[r²SCAN] Ni4VW3O16 in P1 (remark: the magnetic order is undecided): maximum local magnetic moment = 1.58 μB, saturation magnetization = 0.33 T, unsigned degree of spin polarisation at E_F = 70 %, FM stabilisation energy against the most favourable competing order = 1.8 meV per magnetic atom
[r²SCAN] Mg4NiO5 in Fdd2 (remark: the magnetic order is undecided): maximum local magnetic moment = 1.62 μB, saturation magnetization = 0.25 T, FM stabilisation energy against the most favourable competing order = 0.0 meV per magnetic atom
[r2SCAN+rVV10] CaLaN in F-43m, no. 216: maximum local magnetic moment = 0.18 μB, saturation magnetization = 0.21 T, unsigned degree of spin polarisation at E_F = 19 %
[r²SCAN] CoIr2W in Cmcm, no. 63: maximum local magnetic moment = 1.57 μB, saturation magnetization = 0.00 T, unsigned degree of spin polarisation at E_F = 0.00 %, FM stabilisation energy against the most favourable competing order = -48 meV per magnetic atom
[r²SCAN] FeO24Sc15 in R-3, no. 148 (remark: the magnetic order is undecided): maximum local magnetic moment = 3.97 μB, saturation magnetization = 0.12 T, FM stabilisation energy against the most favourable competing order = 0.0 meV per magnetic atom
[r²SCAN] ScMnCo in Cmcm: maximum local magnetic moment = 3.18 μB, saturation magnetization = 0.97 T, unsigned degree of spin polarisation at E_F = 17 %, FM stabilisation energy against the most favourable competing order = 61 meV per magnetic atom
[r²SCAN] In31NO31Tc in Cm, no. 8 (remark: the magnetic order is undecided): maximum local magnetic moment = 1.54 μB, saturation magnetization = 0.03 T, FM stabilisation energy against the most favourable competing order = -1 meV per magnetic atom
[HSE] AuCu16O32Y7 in P1, no. 1 (remark: the magnetic order is undecided): maximum local magnetic moment = 0.71 μB, saturation magnetization = 0.08 T
[r²SCAN] Co2GeMn2Ni2Sn in P-4m2, no. 115: maximum local magnetic moment = 3.60 μB, saturation magnetization = 1.09 T
[r²SCAN] HfLu3O12V4 in P21/m, no. 11: maximum local magnetic moment = 1.72 μB, saturation magnetization = 0.47 T, unsigned degree of spin polarisation at E_F = 100 %, FM stabilisation energy against the most favourable competing order = 5 meV per magnetic atom
[r²SCAN] O31Ti16 in C2/m, no. 12 (remark: the magnetic order is undecided): maximum local magnetic moment = 0.30 μB, saturation magnetization = 0.02 T, unsigned degree of spin polarisation at E_F = 17 %, FM stabilisation energy against the most favourable competing order = -1 meV per magnetic atom
[r²SCAN] Ni2SiO4 in Pnma: maximum local magnetic moment = 1.67 μB, saturation magnetization = 0.00 T, FM stabilisation energy against the most favourable competing order = -7 meV per magnetic atom; vs experiment: ordered moment = 2.03 μB (for Ni, 2 K, neutron powder diffraction)
[r²SCAN] Ga5Mn2 in P4/mbm, no. 127 (remark: the magnetic order is undecided): maximum local magnetic moment = 2.87 μB, saturation magnetization = 0.58 T, unsigned degree of spin polarisation at E_F = 27 %, FM stabilisation energy against the most favourable competing order = 1 meV per magnetic atom; vs experiment: ordered moment = 1.777 μB (for Mn, neutron diffraction), saturation moment per atom = 0.3871 μB (magnetisation measurement)
[r2SCAN+rVV10] Ag7AlHg4Se8Sn3TcTe8 in P1, no. 1: maximum local magnetic moment = 3.18 μB, saturation magnetization = 0.06 T
[r²SCAN] Nb2FeAl3 in P63/mmc: maximum local magnetic moment = 2.32 μB, saturation magnetization = 0.00 T, unsigned degree of spin polarisation at E_F = 0.00 %, FM stabilisation energy against the most favourable competing order = -79 meV per magnetic atom
[r²SCAN] Fe3Mn2NiSi2 in P42/nnm, no. 134 (remark: the magnetic order is undecided): maximum local magnetic moment = 2.88 μB, saturation magnetization = 0.90 T, unsigned degree of spin polarisation at E_F = 68 %, FM stabilisation energy against the most favourable competing order = -7 meV per magnetic atom
[r²SCAN] Ni24OsRu3Zn4 in P4/mmm, no. 123: maximum local magnetic moment = 1.81 μB, saturation magnetization = 0.69 T, unsigned degree of spin polarisation at E_F = 39 %, FM stabilisation energy against the most favourable competing order = 17 meV per magnetic atom
[r²SCAN] GdO4RbTi in P-421m, no. 113: maximum local magnetic moment = 6.83 μB, saturation magnetization = 0.00 T, FM stabilisation energy against the most favourable competing order = -2 meV per magnetic atom
[r2SCAN+rVV10] Nb3Se6Ti in P6322, no. 182 (remark: the magnetic order is undecided): maximum local magnetic moment = 0.83 μB, saturation magnetization = 0.06 T, unsigned degree of spin polarisation at E_F = 76 %, FM stabilisation energy against the most favourable competing order = 2 meV per magnetic atom
[HSE] ILaMn3O24Se7 in P1, no. 1 (remark: the magnetic order is undecided): maximum local magnetic moment = 2.59 μB, saturation magnetization = 0.06 T, FM stabilisation energy against the most favourable competing order = -1 meV per magnetic atom
[r2SCAN+U] HfO25V9 in P-1, no. 2 (remark: the magnetic order is undecided): maximum local magnetic moment = 0.76 μB, saturation magnetization = 0.03 T, FM stabilisation energy against the most favourable competing order = 0.0 meV per magnetic atom
[r2SCAN+U] Fe5La3O12 garnet: maximum local magnetic moment = 3.99 μB, saturation magnetization = 0.22 T, FM stabilisation energy against the most favourable competing order = -195 meV per magnetic atom
[r²SCAN] YZrMnAl3 in P63mc: maximum local magnetic moment = 3.61 μB, saturation magnetization = 0.00 T, unsigned degree of spin polarisation at E_F = 0.00 %, FM stabilisation energy against the most favourable competing order = -28 meV per magnetic atom
[r²SCAN] GdCuGe24Si32P5H in P1 (remark: the magnetic order is undecided): maximum local magnetic moment = 6.82 μB, saturation magnetization = 0.06 T, FM stabilisation energy against the most favourable competing order = 0.0 meV per magnetic atom
[r²SCAN] IrN32Si16Ta8 in Amm2, no. 38: maximum local magnetic moment = 1.36 μB, saturation magnetization = 0.00 T, FM stabilisation energy against the most favourable competing order = -57 meV per magnetic atom
[r²SCAN] GaSc2Zr in Pnma, no. 62: maximum local magnetic moment = 0.51 μB, saturation magnetization = 0.00 T, unsigned degree of spin polarisation at E_F = 0.00 %, FM stabilisation energy against the most favourable competing order = -4 meV per magnetic atom
[r²SCAN] Ba3Ir2O9 in P-3m1, no. 164: maximum local magnetic moment = 0.95 μB, saturation magnetization = 0.00 T, FM stabilisation energy against the most favourable competing order = -139 meV per magnetic atom
[r2SCAN+U] olivine lithium manganese phosphate: maximum local magnetic moment = 4.24 μB, saturation magnetization = 0.00 T, FM stabilisation energy against the most favourable competing order = -13 meV per magnetic atom; vs experiment: ordered moment = 4.29 μB (for Mn)
[r2SCAN+U] Li4Mn2O16Sb3V3 in Cm, no. 8: maximum local magnetic moment = 4.22 μB, saturation magnetization = 0.00 T, FM stabilisation energy against the most favourable competing order = -7 meV per magnetic atom
[r2SCAN+U] Nd2NiO4 in Immm (remark: 4f moments left out): maximum local magnetic moment = 1.59 μB, saturation magnetization = 0.00 T, FM stabilisation energy against the most favourable competing order = -131 meV per magnetic atom; vs experiment: Nd2NiO4 (low-temperature tetragonal (LTT) Ruddlesden-Popper, P42/ncm): ordered moment = 3.2 μB (powder, for Nd, 1.5 K, earlier experiment)
[r2SCAN+U+rVV10] Co2H3O7Tc in P21/m, no. 11 (remark: the magnetic order is undecided): maximum local magnetic moment = 2.61 μB, saturation magnetization = 0.45 T, FM stabilisation energy against the most favourable competing order = 0.0 meV per magnetic atom
[r²SCAN] MnN3Ni8Zn3 in Pmmm, no. 47 (remark: the magnetic order is undecided): maximum local magnetic moment = 2.94 μB, saturation magnetization = 0.09 T, unsigned degree of spin polarisation at E_F = 1 %, FM stabilisation energy against the most favourable competing order = -15 meV per magnetic atom